Compound, Space group, System, Theory, Remark, Calculated band gap Eg [eV], lab value
Sc₃RhIr₂Ge₃, "Amm2, orthorhombic", cell parameters taken from Sc₃RhCo₂Ge₃, AM05, -, 0.00, -
Hf₄VMoN₄, "Cm, monoclinic", -, HSE06, -, 0.00, -
As₂SO₂, "C2, monoclinic", +3% (001) biaxial strain, LMBJ, -, 3.67, -
ordered Zr₀.₅Ti₀.₅PtPd₂, "P4/mmm, tetragonal", -, WC, -, 0.00, -
Hf₃VSe₈, "R3̄m, rhombohedral", -, HSE06+D3(BJ), -, 0.00, -
Ba₂Y₂O₅, "P4/mmm, tetragonal", -, DSH, -, 4.74, -
C₂₈H₁₈N₆, "P1̄, triclinic", under 1.5 GPa pressure, ωB97X, doubtful, 4.71, -
AgGa₂PSe₂, "I4̄m2, tetragonal", -, HSEsol, -, 1.18, -
RbMgBiCl6, P312, at 1.5 GPa, HSE06, -, 4.99, -
LiTlTiF₆, "P312, trigonal", +3% biaxial (0001) strain at constant perpendicular cell length, HSE06, -, 5.35, -
ordered Nb₂In₀.₅Al₀.₅C, "P6̄m2, hexagonal", -, HSE06, -, 0.00, -
Pd₃Se₂, "Cmcm, orthorhombic", -, HSE06, -, 0.00, -
SrClI, "C2/m, monoclinic", cell parameters taken from CaClI, HSE06+D3(BJ), -, 5.00, -
ZrTi₂SnS₈, "P3m1, trigonal", -, HSE06, -, 1.26, -
InB₃N₂P₂, "Pmm2, orthorhombic", +1.5% (010) biaxial strain, HSEsol, -, 0.58, -
ditungsten carbide, "P3̄1m, trigonal", +1.6% axial strain along [0001] at fixed cross-section, HSE12s, -, 0.00, "unstrained W2C (hexagonal): band gap = 0 eV (a metal, no gap)"
Ni₄Rh₅Cu, "P4/mmm, tetragonal", -, r2SCAN, -, 0.00, -
magnesium orthosilicate, "P3̄m1, trigonal", -, vdW-DF2, -, 5.01, "Mg2SiO4 (forsterite, Pnma): band gap = 8.8 eV"
SrMg₂Cu₂, "I4/mmm, tetragonal", -, HSE06, -, 0.00, -
RbTaP2O8, C2/m, +1% uniaxial strain along [001], PBEsol, -, 3.41, -
ordered Ta₀.₂₅Nb₀.₇₅B, "Pm3̄m, cubic", -0.8% uniaxial deformation along [110], HSE06, -, 0.00, -
ordered Hg₀.₈Zn₀.₂Se₀.₂Te₀.₈, "R3m, rhombohedral", -, PBE0-1/3, -, 1.00, -
trigonal BaSi2, P-3m1, +0.8% uniaxial strain along [11-20], HSE06, -, 0.00, "unstrained BaSi2 (orthorhombic BaSi2 type, Pnma): band gap = 1.3 eV (300 K, indirect)"
C22H18N4O6S2, P21/c, "+1.5% uniaxial strain along [100], other dimensions held", CAM-B3LYP, "doubtful: the k-mesh, or the interpolation on it, may be too coarse", 4.49, -
Nb₅MnAu₄, "P4/mmm, tetragonal", -, HSE06, -, 0.00, -
ordered AgAl₀.₅Ga₀.₅O₂, "C2/m, monoclinic", cell parameters taken from Ag₂CrGaO₄, vdW-DF2, -, 1.15, -
delafossite silver indium oxide, "R3̄m, rhombohedral", -3% biaxial (112̄0) strain at constant perpendicular cell length, HSE06, -, 1.83, unstrained AgInO2 (R-3m): band gap = 2.0 eV
Fe₉Se₈, "Fm3̄m, cubic", -, r2SCAN, doubtful, 0.00, -
WPtS3Se, P3m1, -, HSE06, -, 0.00, -
SnSSe, "Cmc2₁, orthorhombic", -, rev-vdW-DF2, -, 0.55, "SnSSe (alloy, P-3m1): band gap = 1.59 eV (nanostructure, diffuse reflectance)"
tetragonal CHN, I4mm, at 1 GPa, HSE06+D3, -, 8.14, -
NaGaTe₂, "Cccm, orthorhombic", -, r2SCAN, -, 0.64, -